With DFT-r2SCAN, we obtain for Sc2Cu2Bi (space group P4/mbm, No. 127) a volume of 18.9 Å³/atom. With DFT-PBEsol, we obtain for TaPt2 (space group Immm, No. 71) a volume of 15.6 Å³/atom. In experiments on TaPt2 (Cmcm), the volume is 15.90 Å³/atom (diffraction). Calculations on V6Nb (space group R-3, No. 148) with DFT-PBEsol yield a volume of 13.6 Å³/atom. With DFT-PBEsol, we obtain for MgBeSnPbP4 (space group I-4, No. 82) a volume of 22.6 Å³/atom. Calculations on Zn2Cd2SSe2Te (space group Amm2) with DFT-PBEsol yield a volume of 25.6 Å³/atom. Calculations on Al3GaSe2S2Te2 (space group P1, No. 1) with SevenNet-0 (machine-learned potential) yield a volume of 28.5 Å³/atom. With DFT-r2SCAN, we obtain for CoVO4 (space group C2/m, No. 12) a volume of 10.5 Å³/atom. With r²SCAN+rVV10, we obtain for CrIr3 (space group Pm-3m, No. 221) a volume of 13.7 Å³/atom. Calculations on Pd3Cu2In (space group Cmmm, No. 65) with SevenNet-l3i5 (machine-learned potential) (remark: doubtful: it relaxed to a cell whose proportions differ from the given one's by over 8%) yield a volume of 15.0 Å³/atom. With DFT-HSE06, we obtain for AgHgSI (space group Pmma, No. 51) a volume of 30.5 Å³/atom. Experiment gives it a volume of 29.06 Å³/atom (diffraction). Calculations on Ti2NbGe6 (space group C222, No. 21) with DFT-PBEsol yield a volume of 15.6 Å³/atom. With DFT-PBEsol, we obtain for CaNi2Ga2 (space group I4/mmm, No. 139) a volume of 16.2 Å³/atom. With DFT-r2SCAN, we obtain for chalcopyrite AgAlSe2 a volume of 24.7 Å³/atom. Experiment gives it a volume of 23.83 Å³/atom (diffraction). With DFT-PBEsol, we obtain for SnGe3S2TeSe (space group Cm, No. 8) a volume of 22.7 Å³/atom. With DFT-PBEsol, we obtain for Zr2Ti2Nb2Ni9 (space group P1, No. 1) a volume of 13.4 Å³/atom. Calculations on ordered Nb2W2.5Mo0.5 (space group P4/mmm, No. 123) with SevenNet-l3i5 (machine-learned potential) yield a volume of 16.9 Å³/atom. With PET-MAD-S 1.6 (machine-learned potential), we obtain for YAgAl (space group P-62m, No. 189) a volume of 21.4 Å³/atom. With SevenNet-l3i5 (machine-learned potential), we obtain for Cu2ZnAlGa (space group Fmm2, No. 42) a volume of 14.9 Å³/atom. Calculations on Fe6Co (space group R-3m, No. 166) with PET-OMat-S (machine-learned potential) yield a volume of 11.5 Å³/atom. Calculations on PdPS (space group P213) with PET-OMat-S (machine-learned potential) yield a volume of 16.9 Å³/atom. Calculations on TaRu3Co2Al4 (space group Amm2, No. 38) with DFT-r2SCAN yield a volume of 13.2 Å³/atom. Calculations on Ag5PdAl (space group P1, No. 1) with SevenNet-0 (machine-learned potential) yield a volume of 17.1 Å³/atom. With PET-OMat-S (machine-learned potential), we obtain for Sc4PAsSb2 (space group Imma, No. 74) a volume of 22.6 Å³/atom. With DFT-HSE06, we obtain for LaSbO4 (space group C2/c, No. 15) a volume of 13.9 Å³/atom. Calculations on La3Pd2Au3 (space group Cmcm, No. 63) with PET-OMAD-S (machine-learned potential) yield a volume of 23.4 Å³/atom. With rVV10, we obtain for ordered MoS0.5Se1.5 (space group Pmc2_1, No. 26) a volume of 20.7 Å³/atom. Calculations on Zr2Sn (space group I4/mcm, No. 140) with DFT-PBEsol yield a volume of 22.2 Å³/atom. Calculations on MgCd2ZnO4 (space group C2/m, No. 12) with MACE-MPA-0 (machine-learned potential) yield a volume of 11.7 Å³/atom. With DFT-PBEsol, we obtain for MoRu6Al5 (space group Immm, No. 71) a volume of 13.4 Å³/atom. Calculations on Zr5AlPb2 (space group I4/mcm, No. 140) with DFT-r2SCAN yield a volume of 22.3 Å³/atom. With DFT-r2SCAN, we obtain for Sc4CoNi3 (space group P4/mmm, No. 123) (remark: doubtful) a volume of 15.6 Å³/atom. Calculations on SnS2 (space group C2/m, No. 12) with MACE-MPA-0+D3(BJ) (machine-learned potential) yield a volume of 22.2 Å³/atom.